With DFT-PBEsol, we obtain for PbHgCu$_2$S$_2$Te$_2$ in Fmm2 an atomic volume of 26 Å³/atom.
Experimentally, LiGaSe2 (Pna21) has a volume of 22.98 Å³/atom (diffraction). With hybrid DFT (HSE06), we obtain for chalcopyrite lithium gallium selenide an atomic volume of 23 Å³/atom.
With SevenNet-l3i5 (machine-learned potential), we obtain for IrV$_5$ in Cmmm an atomic volume of 14 Å³/atom.
Calculations on Co$_2$YBSi in I4mm with hybrid DFT (HSE06) yield an atomic volume of 13 Å³/atom.
Experiment gives MgPdF6 (R-3) a volume of 12.06 Å³/atom (diffraction). Calculations on MgPdF$_6$ in R$\bar{3}$ with DFT-PBEsol yield an atomic volume of 12 Å³/atom.
With TM, we obtain for LiInO2 in R3m an atomic volume of 11 Å³/atom.
Calculations on Fe5Co in Cmmm with DFT-PBEsol yield an atomic volume of 11 Å³/atom.
In the lab, YVO4 (I41/amd) shows a volume of 13.28 Å³/atom (diffraction). Calculations on YVO4 in I41/amd with DFT-PBEsol yield an atomic volume of 13 Å³/atom.
With DFT-PBEsol, we obtain for Ga$_2$Ag$_3$Dy in P6/mmm an atomic volume of 19 Å³/atom.
Calculations on GaAgFr$_2$F$_6$ in Fm$\bar{3}$m (biaxial ε$_∥$ = +1.5%, (111) plane) with HSE03 yield an atomic volume of 19 Å³/atom.
In experiments on unstrained BeO (P63mc), the volume is 6.90 Å³/atom (diffraction). Calculations on wurtzite BeO in P63mc (+1% uniaxial strain along [1-100]) with DFT (r2SCAN) yield an atomic volume of 7 Å³/atom.
Calculations on AlTa$_2$C MAX phase (biaxial ε$_∥$ = -3%, (11$\bar{2}$0) plane) with MS-PBEl yield an atomic volume of 14 Å³/atom.
With r2SCAN+SOC, we obtain for AlPtRh$_2$ in P4/mmm an atomic volume of 14 Å³/atom.
With DFT (r2SCAN), we obtain for Ga$_3$ZnBa in I$\bar{4}$m2 an atomic volume of 22 Å³/atom.
In the lab, MgPt3 (P4/mmm) shows a volume of 14.00 Å³/atom (diffraction). Calculations on MgPt$_3$ in Cmmm with r2SCAN-L yield an atomic volume of 16 Å³/atom.
Calculations on NiMg$_2$N$_2$ in C2/m (biaxial ε$_∥$ = -1.5%, (001) plane) with r2SCAN+rVV10 yield an atomic volume of 12 Å³/atom.